Compound & Space group & System & experiment & Method & Remark & Average volume per atom [Å³ per atom] \\
\hline
rhombohedral MgPbSSe & R3m, rhombohedral & - & - & DFT (PBEsol) & - & 23 \\
NbP & I41md & - & - & DFT (PBE) & - & 16 \\
WC-type vanadium nitride & P-6m2, hexagonal & - & VN (Fm-3m): volume = 8.82 Å³/atom (293 K, diffraction) & vdW-DF-cx & - & 8 \\
ilmenite-type lithium niobate & - & +1.2% biaxial strain in the (0001) plane & unstrained LiNbO3 (R-3): volume = 11.26 Å³/atom (diffraction) & DFT (PBEsol) & - & 11 \\
monoclinic W2Mo2S7Se & Pm, monoclinic & - & - & GFN1-xTB (tight binding) & doubtful: it relaxed to a cell whose proportions differ from the given one's by over 8% & 18 \\
trigonal In2AlP2As & P3m1, trigonal & - & - & DFT (PBEsol) & - & 25 \\
tetragonal Fe2PtPd & P4/mmm, tetragonal & spins alternating (110) planes & - & DFT (PBEsol) & - & 13 \\
WZ indium phosphide & - & - & InP (F-43m): volume = 25.27 Å³/atom (diffraction) & GFN1-xTB (tight binding) & - & 27 \\